Calculated properties

compound & symmetry & case & functional & remark & result & observed \\
\hline
SnBi$_{2}$CaO$_{6}$ & R-3 & - & GGA-PBE & without LO-TO splitting & top zone-centre optical mode 589 cm^-1 & - \\
CuNi$_{2}$Ru & Cmmm & - & MACE-MPA-0 (machine-learned potential) & - & modulus of rigidity (Hill average) 95.82 GPa; Hill-averaged Young's modulus 249.4 GPa; polycrystalline Poisson's ratio ν (Hill average) 0.302; polycrystalline longitudinal elastic wave velocity v$_{l}$ 5.901 km s⁻¹; transverse sound velocity v$_{t}$ of the polycrystalline aggregate 3.145 km s⁻¹; Debye temperature from elastic constants 455.8 K & - \\
ZnSiPSb & R3m & - & PBE+SOC & - & electronic density of states at the Fermi level N(E$_{F}$) 0.568 states/eV per atom; average Fermi velocity 4.310 10⁵ m/s & - \\
Mg$_{2}$H$_{2}$O$_{3}$ & - & sheet, +0.75% biaxial strain in its plane & GGA-PBE & - & electron affinity χ 1.1 eV & - \\
Co$_{3}$Pt$_{2}$PdO$_{6}$ & C2/m & +1.2% biaxial strain in the (001) plane & GGA-PBE & - & theoretical E$_{g}$ 0.0 eV & - \\
ordered In$_{0.75}$Ga$_{0.25}$Se & - & sheet, +2.4% uniaxial strain in its plane, at right angles to a shortest lattice vector & GGA-PBE & - & effective mass of electrons 0.17 m0 & - \\
wurtzite GaP & P63mc & -2.4% uniaxial strain along [0001] & HSE06@PBE & - & theoretical E$_{g}$ 1.9 eV & GaP (P63mc): band gap 2.19 eV (nanostructure, film, 10 K, photoluminescence excitation) \\
AlN & - & +2% uniaxial strain along [0001] & GGA-PBE & - & average strain perpendicular to the loading direction -0.355 % & - \\
Pt$_{3}$PdSi$_{4}$ & Amm2 & - & GGA-PBEsol & - & cell volume per atom 14 Å^3/atom & - \\
Mg5ZnO6 & C2/m & -1% biaxial strain in the (001) plane & GGA-PBE & - & unit cell dimension a 13.00 Å; b-axis length 2.987 Å; lattice parameter c 6.054 Å; density ρ 4.105 g/cm³; nearest-neighbor distance averaged over all atoms 2.104 Å; minimum distance from Zn to its nearest neighbors 2.134 Å & - \\
Ga$_{2}$InScO$_{6}$ & R3 & +2.4% biaxial strain in the (0001) plane & MACE-MPA-0 (machine-learned potential) & - & cell volume per atom 12 Å^3/atom & - \\
VTa$_{3}$O$_{10}$ & Amm2 & - & GGA-PBEsol & - & formation enthalpy -2.6 eV per atom & - \\